First-principles data

## TaMo$_{2}$Mn (Immm)
DFT-PBEsol results
V/N: 15 Å^3/atom

## NbTe$_{2}$ (R3m)
optPBE-vdW results
V/N: 28 Å^3/atom
measured: NbTe2 (C2/m): volume = 26.20 Å³/atom (diffraction)

## Ga$_{2}$Al$_{2}$PN$_{3}$ (Pmm2)
PET-MAD-S 1.6 (machine-learned potential) results
V/N: 13 Å^3/atom

## RbCaH$_{2}$F (P4/mmm), +0.8% [100] uniaxial strain
N12 results
V/N: 18 Å^3/atom

## Co2PdSn4 (R-3m), +2.25% biaxial strain in the (0001) plane
HSE03 results
V/N: 19 Å^3/atom

## As$_{4}$O$_{2}$S$_{2}$TeSe (Cm)
r²SCAN+D3(BJ) results
V/N: 21 Å^3/atom

## Ba$_{3}$In$_{2}$O$_{6}$ (I4/mmm), under biaxial strain of +2% in the (110) plane
BEEF-vdW results
V/N: 19 Å^3/atom
measured: unstrained Ba3In2O6 (I4/mmm): volume = 17.29 Å³/atom (diffraction)

## K$_{3}$P (P6$_{3}$/mmc)
PET-OMat-S (machine-learned potential) results
V/N: 36 Å^3/atom

## Ba$_{2}$SrCaTe$_{4}$ (I4/mmm)
DFT-r2SCAN results
V/N: 40 Å^3/atom

## Fe3Al (Fm-3m), +2% biaxial strain in the (001) plane
DFT-r2SCAN results
V/N: 12 Å^3/atom

## Sr$_{2}$Ir$_{3}$Ag (R-3m)
DFT-PBEsol results
V/N: 19 Å^3/atom

## Ag$_{2}$Ga$_{2}$SSe$_{3}$ (C2)
r²SCAN+rVV10 results
V/N: 23 Å^3/atom

## Y$_{2}$FeZnC (P4/mmm)
DFT-PBEsol results
V/N: 17 Å^3/atom

## BaCoIrAs2 (F222)
DFT-r2SCAN results
V/N: 20 Å^3/atom

## In$_{3}$AuP$_{4}$ (I-42m)
DFT-r2SCAN results
V/N: 25 Å^3/atom

## KLuTe$_{2}$ (R-3m)
DFT-PBEsol results
V/N: 33 Å^3/atom